Calculated properties

According to HISS, SnZnAgCuS4 [I-4] has a V/N of 21.4 Å^3/atom.
According to PET-OMat-S (machine-learned potential), Ga2InP3 [I-4m2] (-2.4% equibiaxial strain in (001)) has a V/N of 22.0 Å^3/atom.
According to PBEsol, AgYSr2F8 [I4/mmm] has a calculated smallest valence-to-conduction band gap at the same k-point of 3.264 eV.
At the PET-OMAD-S (machine-learned potential) level, hexagonal SnPt (-0.8% equibiaxial strain in (11-20)) shows a strain energy per atom of 1.517 meV atom⁻¹ and an average in-plane normal stress (+ tensile, − compressive) of -1.532 GPa.
At the r2SCAN+SOC level, Al4Rh2MoNb [P-4m2] shows a density of electronic states g(E) within roughly 0.2 eV on either side of the Fermi level of 0.669 states/eV per atom.
According to HSE06, Ti4ZnCoN2 [Amm2] (-2.4% biaxial strain in the (010) plane) has a density of electronic states g(E) within roughly 0.2 eV on either side of the Fermi level of 0.400 states/eV per atom, a strain energy per atom of 20.09 meV atom⁻¹ and an average in-plane normal stress (+ tensile, − compressive) of -11.86 GPa.
According to LDA, calcium chloride [Fm-3m] has a direction-averaged optical dielectric constant of 3.277, a long-wavelength index of refraction (isotropic average) of 1.810 and an optical birefringence (extraordinary minus ordinary) of 0.000. In experiments on CaCl2 (Pnnm), the refractive index is 1.52 (at 589 nm, 298 K).
At the BLYP level, Fe2MnPd [Cmmm] (remark: not the ground state) shows a V/N of 14.2 Å^3/atom.
According to PET-OMat-S (machine-learned potential), Ag2CdSnS2Se2 [Fmm2] has a V/N of 27.0 Å^3/atom.
According to LDA, Pb4Se2STe [Cmmm] (remark: doubtful: the cell and its end members may not have kept one structure) has a ΔE_mix vs. Cmmm Pb4Se3Te and Cmmm Pb4S3Te of -8.173 meV atom⁻¹.
According to HSE06+D3(BJ), Pt2TiS3Se3 [P3m1] (under biaxial strain of -4.5% in the (0001) plane, other dimensions fixed) (remark: doubtful) has a calculated band gap of 0.29 eV.
According to r²SCAN, Ti2CSi MAX phase (+1.5% equibiaxial strain in (0001)) has a strain energy per atom of 6.033 meV atom⁻¹ and an average in-plane normal stress (+ tensile, − compressive) of 4.813 GPa.
According to PBEsol, PdAu2In4 [R-3m] has a calculated band gap of 0.00 eV.
According to HSE06+D3, AsAt3 [R-3] (pressure: 1.5 GPa) has a lattice constant a of 7.151 angstrom, a lattice parameter c of 19.88 angstrom, a ρ_calc of 7.976 g/cc, a ⟨dNN⟩ of 2.818 angstrom, a d_min(At–first shell) of 2.818 angstrom and a distance from At to its farthest first-shell neighbor of 3.037 angstrom.
According to PBEsol, InAl3PAs3 [Pmm2] (at 8 GPa) has a calculated band gap of 1.00 eV.
At the HSE06 level, K2FBr [R-3m] shows a calculated smallest valence-to-conduction band gap at the same k-point of 5.314 eV.
At the PET-OMAD-S (machine-learned potential) level, Ag2LaMg [R-3m] (remark: without LO-TO splitting) shows a highest Γ-point phonon frequency of 223 cm^-1.
According to PBEsol, Ag2GaBSSe3 [P1] (+1% biaxial strain in the (001) plane) (remark: doubtful) has a low-frequency dielectric constant of 11.9.
According to r2SCAN+D3(BJ), valentinite (antimony(III) oxide) (remark: doubtful: it includes the strain energy of another functional's geometry) has a formation energy of -1.42 eV/atom. Measurements on it find a formation enthalpy of -1417 kJ/mol for Sb4O6 (orthorhombic, single crystal, 298 K).
According to HSE06+D3(BJ), ZrSSe [P3m1] has a calculated band gap of 1.02 eV. When ZrSSe (alloy, P-3m1) is measured, the band gap is 1.32 eV (optical absorption).
At the SevenNet-l3i5 (machine-learned potential) level, CaMgO2 [R-3m] shows a V/N of 11.8 Å^3/atom.
At the TM level, InBi [P63mc] shows a V/N of 37.8 Å^3/atom. Measurements on InBi (P4/nmm) find a volume of 29.88 Å³/atom (diffraction).
According to r²SCAN, PbAlBHfSe6 [R3] has an electron effective mass m* of 0.37 mₑ.
At the r²SCAN level, PtMgZnSb [F-43m] shows a density of electronic states g(E) within roughly 0.2 eV on either side of the Fermi level of 0.448 states/eV per atom and a ⟨vF⟩ of 7.799 10⁵ m/s.
At the PBEsol level, indium tantalate [F-43m] shows a calculated band gap of 4.22 eV.
According to BEEF-vdW, MnPdLaGe2 [I-4m2] (pressure: 5 GPa) has a magnetic moment per atom of 0.76 μ_B/atom.
At the MACE-MPA-0 (machine-learned potential) level, ZnY2O4 [Fd-3m] shows a vL (polycrystal) of 6.428 km s⁻¹, a transverse wave speed cT in a polycrystalline solid of 3.439 km s⁻¹ and a Debye temperature derived from elastic moduli of 467.2 K.
At the HSE06 level, SrAgIn2Ge [I4mm] shows a V/N of 25.1 Å^3/atom.
According to PBEsol, Si2Ge3C [Imm2] (pressure: 20 GPa) has a calculated band gap of 0.00 eV.
At the HSE06+D3 level, GaBrI2 [P-1] (pressure: 4 GPa) shows a calculated smallest valence-to-conduction band gap at the same k-point of 2.699 eV.
According to r²SCAN, Zn2HgCdS4 [Cm] (pressure: 2 GPa) has a lowest optical phonon frequency at Γ (imaginary shown as negative) of 22.50 cm^-1.
At the vdW-DF3-opt1 level, Sr4TeS3 [Pm-3m] shows a hole effective mass mh* harmonically averaged over directions of 0.418 mₑ, a Voigt–Reuss–Hill shear modulus of 30.99 GPa, a Hill-averaged Young's modulus of 76.53 GPa, a highest Γ-point phonon frequency of the simulation cell of 196.6 cm^-1, a ΔE_mix vs. Fm-3m SrS and Fm-3m SrTe of 82.91 meV atom⁻¹ and an isotropic Poisson ratio (VRH) of 0.235.